Calculated properties

SevenNet-0 (machine-learned potential) gives In3Tl2AlSb6 (C222, no. 21) a lowest q = 0 optical phonon frequency ν_opt (minus sign if imaginary) of 32.24 cm^-1.
PBEsol gives TiGeO4 (P-421m, no. 113) (on the lattice of HfGeO4) a CBM effective mass of 1.54 m_e.
Experiment gives unstrained Ba2ZnSb2 (Ibam) a volume of 35.37 Å³/atom (200 K, diffraction). PBE gives Ba2ZnSb2 (Ibam, no. 72) (+0.5% biaxial strain in the (001) plane) an atomic volume of 36.3 Å³/atom.
r2SCAN+D3(BJ)-ATM gives TiVO4 (Pmn21, no. 31) a largest local magnetic moment (spin contribution) of 0.770 μ_B.
MACE-MPA-0 (machine-learned potential) predicts that La2YSc3O9 (P4/mmm, no. 123) (remark: without LO-TO splitting) has an ω_max(Γ) of 810 cm^-1.
PBE0 gives diaspore (HAlO2) (Pnma) a theoretical energy gap of 8.45 eV.
r2SCAN predicts that a sheet of TiSiTe (on the lattice of ZrSiTe) (remark: without LO-TO splitting) has an ω_max(Γ) of 347 cm^-1.
LDA gives KCdSb (P4/nmm, no. 129) (-3% biaxial strain in the (001) plane) (remark: without LO-TO splitting) an ω_max(Γ) of 164 cm^-1.
r2SCAN+rVV10 gives Na2Cu2MoO6 (C2, no. 5) a net spin moment of 0.00 μB/atom.
PBEsol predicts that Mo2RhPt (Pmm2, no. 25) (-0.8% biaxial strain in the (100) plane) has an a-axis lattice constant of 2.800 angstrom, a unit-cell edge length b of 4.386 angstrom, a unit cell dimension c of 4.743 angstrom, a calculated density of 13.96 g/cm3, an avg. NN distance rNN of 2.710 angstrom and a minimum first-shell distance around Mo of 2.704 angstrom.
vdW-DF-cx gives PtSTe (P3m1) (at 0.5 GPa) a theoretical energy gap of 0.00 eV.
r2SCAN gives Sc3GaAl2N6 (Amm2, no. 38) (+2.4% biaxial strain in the (100) plane, other dimensions held) an avg. NN distance rNN of 2.016 angstrom, a minimum first-shell distance around Sc of 2.094 angstrom and a longest center-to-vertex distance in the Sc coordination polyhedron of 2.274 angstrom.
PBEsol predicts that Ti4AlC2As (P-6m2, no. 187) (+3% uniaxial strain along [1-100]) has a theoretical energy gap of 0.00 eV.
PBEsol gives AuScSe2 (P3m1, no. 156) an E_f of -0.90 eV per atom.
GFN1-xTB (tight binding) predicts that IrNi3Si4 (Pm, no. 6) (remark: doubtful: it relaxed to a cell whose proportions differ from the given one's by over 8%) has a G_VRH of 41.28 GPa, a Hill Young's modulus EH of 110.2 GPa, an isotropic Poisson ratio (VRH) of 0.335, a longitudinal wave velocity of the polycrystalline aggregate of 4.870 km s⁻¹, an isotropic aggregate VS of 2.426 km s⁻¹ and a Debye temperature ΘD from the average sound velocity of 334.5 K.
In experiments on SiO2 (amorphous), the electron mass is 0.5 m_e (film, tunnelling effective mass, thermally grown thin oxide, Fowler-Nordheim tunnelling). PBE gives silicon(IV) oxide (P6222, no. 180) (+1% biaxial strain in the (11-20) plane) a CBM effective mass of 0.51 m_e.
PBEsol predicts that Ga2AlAs2Sb (P3m1, no. 156) has a C44 of 32.10 GPa, an isotropic Poisson ratio (VRH) of 0.262, an empirically estimated Vickers hardness of 5.345 GPa, a longitudinal wave velocity of the polycrystalline aggregate of 4.726 km s⁻¹, an isotropic aggregate VS of 2.684 km s⁻¹ and a Debye temperature ΘD from the average sound velocity of 305.2 K.
r2SCAN predicts that TiSi2O6 (C222, no. 21) has an atomic volume of 15.6 Å³/atom.
As measured, VC (Fm-3m) has a shear modulus of 157 GPa (298 K) and a Young's modulus of 430 GPa (polycrystal, ultrasonic). optB86b-vdW gives rock-salt vanadium(IV) carbide a density of states within about 0.2 eV of the Fermi energy of 0.566 states/eV per atom, a mean magnitude of the group velocity on the Fermi surface of 4.636 10⁵ m/s, a G_VRH of 221.7 GPa, a Hill Young's modulus EH of 539.0 GPa, a C11 of 676.9 GPa and a C12 of 135.8 GPa.
r2SCAN predicts that an atomically thin sheet of CdZnCl4 (+0.5% biaxial strain in its plane) has a valence band maximum below the vacuum level of 8.30 eV.
PET-OMat-S (machine-learned potential) predicts that VNbC2 (P4/mmm) has an E − E(R-3m ordering) of 29.80 meV atom⁻¹.
rev-vdW-DF2 predicts that GeSc4Te7 (P-3m1) has an E_f of -1.00 eV per atom.
PBEsol predicts that ReMoO6 (P6/mmm) (+3% biaxial strain in the (10-10) plane) (remark: doubtful) has a density of states within about 0.4 eV of the Fermi energy of 0.246 states/eV per atom and a strain energy per atom of 35.47 meV atom⁻¹.
MACE-MPA-0 (machine-learned potential) gives Ag2S (Cmcm) (+1.2% biaxial strain in the (100) plane) (remark: doubtful: it relaxed to a cell whose proportions differ from the given one's by over 8%) a strain energy per atom of 0.387 meV atom⁻¹ and an average in-plane normal stress (+ tensile, − compressive) of 0.219 GPa.